First-principles data

crystal, space group, case, theory, result, experiment
PtPd₁₂In₃, P4/mmm, -, DFT-r2SCAN, lattice parameter a 3.970 Å; c 15.94 Å, -
NiCu2Al, I-4m2, -, DFT-r2SCAN, lattice parameter a 3.647 Å; c 6.999 Å, -
beta-Ti₃Au, Pm-3n, "gold-site zirconium, 1/8 substitution", DFT-r2SCAN, lattice parameter a 5.113 Å; avg. dopant–NN distance (12 neighbors) 2.904 Å; change in average atomic volume 1.519 %, -
Pt₃Au, P4/mmm, "gold-site indium, 25% In doping", DFT-r2SCAN, lattice parameter a 2.806 Å; c 8.110 Å; avg. dopant–NN distance (12 neighbors) 2.850 Å; change in average atomic volume 0.646 %, -
Ca2Pd6Ga, C2/m, -, DFT-r2SCAN, lattice parameter a 9.715 Å; lattice parameter b 5.657 Å; c 6.111 Å, -
HfZrMo, -, "(100) film, about 8 Å thick", DFT-PBEsol, lattice parameter a 3.349 Å; lattice parameter b 10.31 Å; average nearest-neighbor distance 2.728 Å; thickness excluding van der Waals radii 6.598 Å, -
double perovskite MgLa₂ZrO₆, -, -, DFT-HSE06, lattice parameter a 5.652 Å; lattice parameter b 5.782 Å; c 9.834 Å; mass per unit volume 6.156 g/cc; average nearest-neighbor distance 2.146 Å; conventional unit cell angle β 124.8 deg, -
SnPtS₂Te₂, P3m1, "sulfur-site chlorine (site 1 of 2), 1/8 substitution", r2SCAN+D3(BJ), lattice parameter a 3.866 Å; c 11.83 Å; avg. dopant–NN distance (3 neighbors) 2.812 Å; change in average atomic volume 1.003 %, -
PdAu2Cu4Sn5, P3m1, -, DFT-r2SCAN, lattice parameter a 4.168 Å; c 15.44 Å, -
ErMn₂Ge₂, I4/mmm, -, DFT-PBEsol, lattice parameter a 3.886 Å; c 10.65 Å; mass per unit volume 8.723 g/cc; average nearest-neighbor distance 2.518 Å; closest atom–atom distance 2.390 Å, "a = 3.965, c = 10.837 Å (polycrystal, 300 K, powder X-ray diffraction)"
CaLaCo₄, F-43m, -, DFT-r2SCAN, lattice parameter a 7.297 Å, -
CrRu₃, Imm2, -, DFT-r2SCAN, lattice parameter a 2.681 Å; lattice parameter b 8.423 Å; c 4.618 Å; mass per unit volume 11.31 g/cc; average nearest-neighbor distance 2.592 Å; closest atom–atom distance 2.590 Å, -